Simulation summary

## KSmP2S6 [P21]
hybrid DFT (HSE06) results
remark: 4f levels left out
calculated band gap: 3.57 eV

## Yb4ZrN4 [C2/m]
DFT (r2SCAN) results
calculated band gap: 0.00 eV

## orthorhombic Al₂SiO₅ [No. 58]
hybrid DFT (HSE06) results
calculated band gap: 6.83 eV
observed: band gap = 9.2 eV (andalusite, 300 K, normal-incidence specular reflectance)

## BiGa(BO3)2 [R-3]
hybrid DFT (HSE06) results
calculated band gap: 5.45 eV

## rhombohedral SiNF [No. 160]
hybrid DFT (HSE06) results
calculated band gap: 6.54 eV

## cubic Ba₂AgP [No. 225]
r2SCAN+rVV10 results
calculated band gap: 0.51 eV

## HfGeO4 [I41md]
DFT (r2SCAN) results
calculated band gap: 2.71 eV

## Ca3Pr4C2Br10 [P-1]
hybrid DFT (HSE06) results
remark: 4f levels left out
calculated band gap: 2.43 eV

## Dy2CuGa2O7 [Pnnm]
hybrid DFT (HSE06) results
remark: 4f levels left out
calculated band gap: 3.30 eV

## triclinic Na₆Mg(SO₄)₄ [No. 1]
hybrid DFT (HSE06) results
calculated band gap: 7.32 eV

## Ca9Cd2CoZr12O36 [P1]
DFT (r2SCAN) results
calculated band gap: 2.00 eV

## rhombohedral HfTlB [No. 166]
DFT (r2SCAN) results
calculated band gap: 0.00 eV

## triclinic AlSeF₇ [No. 2], start: HSE06
GW (G0W0 from HSE06) results
calculated band gap: 10.23 eV

## ThOTe [P4/nmm]
hybrid DFT (HSE06) results
calculated band gap: 1.42 eV
observed: optical gap = 1.45 eV (at an unstated temperature, by optical absorption, on a single crystal)

## Mg2ZnS3 [Cmc21]
hybrid DFT (HSE06) results
calculated band gap: 4.19 eV

## monoclinic Lu₄Hf₃Se₁₂ [No. 12]
r2SCAN+D4 results
calculated band gap: 1.32 eV